When lithium fluoride (Fm-3m) is calculated with PET-OMAD-S (machine-learned potential), the mean atomic volume is 8 A^3/atom. Experiment gives LiF (Fm-3m) a volume of 8.17 Å³/atom (diffraction).
We ran PBEsol on ordered Ga0.75Al0.25N (Amm2) (ε_[010] = -1%, uniaxial) and found that its mean atomic volume is 11 A^3/atom.
When hexagonal diamond silicon (P6_3/mmc) is calculated with PBE, the mean atomic volume is 20 A^3/atom. When Si (Fd-3m) is measured, the volume is 20.02 Å³/atom (diffraction).
When VZr3C4 (Pm-3m) is calculated with r²SCAN, the mean atomic volume is 12 A^3/atom.
When ilmenite-type SnMnO3 (R-3) (at 5 GPa) is calculated with PET-OMat-S (machine-learned potential), the mean atomic volume is 12 A^3/atom. Measurements on SnMnO3 (R-3) at ambient pressure find a volume of 12.02 Å³/atom (diffraction).
We ran LDA on CuI (P4/nmm) (+1% uniaxial strain along [110]) and found that its mean atomic volume is 24 A^3/atom. In experiments on unstrained CuI (F-43m), the volume is 27.74 Å³/atom (diffraction).
When Zr2Mo2C3N (R-3m) is calculated with PBEsol, the mean atomic volume is 11 A^3/atom.
When fcc rhodium is calculated with PBEsol, the mean atomic volume is 14 A^3/atom. In experiments on it, the volume is 13.75 Å³/atom (diffraction).
We ran rigid-ion Morse (force field) on zirconium silicate (C2) and found that its mean atomic volume is 24 A^3/atom. Experiment gives ZrSiO4 (I41/amd) a volume of 10.90 Å³/atom (diffraction).
We ran PET-OMat-S (machine-learned potential) on rutile MoO2 (P42/mnm) and found that its mean atomic volume is 12 A^3/atom. Experimentally, it has a volume of 11.02 Å³/atom (diffraction).
When Ti4V2Ag3O13 (C2/m) is calculated with PBE+U, the mean atomic volume is 12 A^3/atom.
We ran r²SCAN on ordered Mg0.25Zn0.75O (P3m1) and found that its mean atomic volume is 12 A^3/atom.
When AlN (Fm-3m) is calculated with PBE, the mean atomic volume is 8 A^3/atom. When AlN (P63mc) is measured, the volume is 10.43 Å³/atom (diffraction).
When Pt9FeMn2 (P4/mmm) is calculated with PBE, the mean atomic volume is 15 A^3/atom.
We ran r²SCAN on CoCd2MgO4 (Cm) and found that its mean atomic volume is 14 A^3/atom.
We ran MEAM (force field) on D022 Ni3V (pressurized to 16 GPa) and found that its mean atomic volume is 11 A^3/atom. Experimentally, Ni3V (I4/mmm) at ambient pressure has a volume of 11.14 Å³/atom (diffraction).
We ran PET-OMat-S (machine-learned potential) on TiTaAlC (P-3m1) (+1.5% biaxial strain in the (0001) plane) and found that its mean atomic volume is 15 A^3/atom.
When FeSc2LaO6 (R32) is calculated with SevenNet-0 (machine-learned potential), the mean atomic volume is 13 A^3/atom.
When parkerite-type Bi2Pd3Se2 (+2% (010) biaxial strain) is calculated with PBE, the mean atomic volume is 23 A^3/atom.
When fluorite-type tin dioxide (Fm-3m) is calculated with PBEsol, the mean atomic volume is 12 A^3/atom. As measured, SnO2 (P42/mnm) has a volume of 11.97 Å³/atom (diffraction).
We ran PBE+D3(BJ) on LiH2N (Fddd) and found that its mean atomic volume is 7 A^3/atom. In the lab, LiH2N (I-4) shows a volume of 8.13 Å³/atom (diffraction).
We ran PBEsol on AgLaNb2O7 (I-4m2) (at 7.5 GPa) and found that its mean atomic volume is 14 A^3/atom. Experimentally, AgLaNb2O7 (I41/acd) at ambient pressure has a volume of 14.63 Å³/atom (diffraction).
We ran PBE+D3(BJ) on TiZrS2Se2 (Pm) (-1.2% (100) biaxial strain) and found that its mean atomic volume is 21 A^3/atom.
When orthorhombic tridymite (silica) (C222_1) is calculated with Tersoff (force field), the mean atomic volume is 16 A^3/atom. Experimentally, it has a volume of 15.08 Å³/atom (diffraction).
We ran PBE on Cd3F2Br4 (I4/mmm) (pressurized to 1.5 GPa) and found that its mean atomic volume is 30 A^3/atom.
When NiPt2IrSi2 (R-3m) (pressurized to 4 GPa) is calculated with LDA, the mean atomic volume is 14 A^3/atom.
When GeWO5 (I4mm) is calculated with r²SCAN, the mean atomic volume is 16 A^3/atom.
We ran LDA on GaInO3 (Cm) (ε_[001] = +2%, uniaxial) and found that its mean atomic volume is 12 A^3/atom. Measurements on unstrained GaInO3 (P63/mmc) find a volume of 11.42 Å³/atom (diffraction).
When V2ScSbO6 (R3) is calculated with PBE+U, the mean atomic volume is 12 A^3/atom.
We ran PBEsol on CdMg4Se5 (I-4m2) and found that its mean atomic volume is 27 A^3/atom.
We ran PET-OMat-S (machine-learned potential) on Co2Fe2N (P4/mmm) (-2.4% (001) biaxial strain) and found that its mean atomic volume is 10 A^3/atom.
We ran r2SCAN+D3(BJ) on hafnium trichloride (P6_3/mcm) (pressurized to 1.5 GPa) and found that its mean atomic volume is 24 A^3/atom.